First-principles data

We ran HSE06+D3 on intermetallic TiAu$_{2}$ (I4/mmm) (remark: in its own antiferromagnetic order) and found that its total magnetic moment per atom is 0.00 μB per atom.
In experiments on BaF2 (Fm-3m), the volume is 19.86 Å³/atom (diffraction). We ran r²SCAN+D3 on cubic BaF$_{2}$ and found that its cell volume per atom is 19.6 Å³ per atom.
Measurements on PbCuAsS3 (Pmn21) find a = 7.634, b = 8.076, c = 8.737 Å (diffraction, on the paper's own axes). When PbCuAsS$_{3}$ (Pmn2$_{1}$) is calculated with rVV10, the lattice parameter a is 7.770 angstrom, the unit-cell edge length b is 8.186 angstrom and the c lattice constant is 8.870 angstrom.
Experimentally, Tl2Te3 (C2/c) has a formation enthalpy of -90.2 kJ/mol, or -0.187 eV per atom (at 298 K, by electromotive force measurements). When thallium telluride (Tl$_{2}$Te$_{3}$) (Cc) is calculated with DFT-PBE, the formation energy from the elements is -0.17 eV/atom.
Measurements on Mn7SiO12 (I41/acd) find a volume of 10.19 Å³/atom (diffraction). When Mn7SiO12 (I41/acd) is calculated with rVV10, the cell volume per atom is 10.7 Å³ per atom.
When Ga2O3 (C2/m) is measured, the electronic permittivity is 3.57 (β). When β-Ga$_{2}$O$_{3}$ (C2/m) is calculated with DFT-HSE06, the optical dielectric constant is 3.58.
In experiments on PdAl (phase not stated), the formation enthalpy is -180 kJ/mol, or -0.95 eV/atom. When CsCl-type PdAl is calculated with rev-vdW-DF2, the formation energy from the elements is -0.87 eV/atom.
As measured, NaBrO3 (P213) has a longitudinal speed of sound of 4 km/s (298 K), a transverse speed of sound of 2.236 km/s (cubic, single crystal, 300 K, Hill average of single-crystal constants, adiabatic, ultrasonic pulse) and a Debye temperature of 300 K (300 K, from elastic constants, Hill average from single-crystal elastic constants, ultrasonic pulse). We ran revPBE on NaBrO3 (P213) and found that its P-wave velocity is 3.32 km/s, its transverse sound velocity is 1.96 km/s and its Debye temperature is 249 K.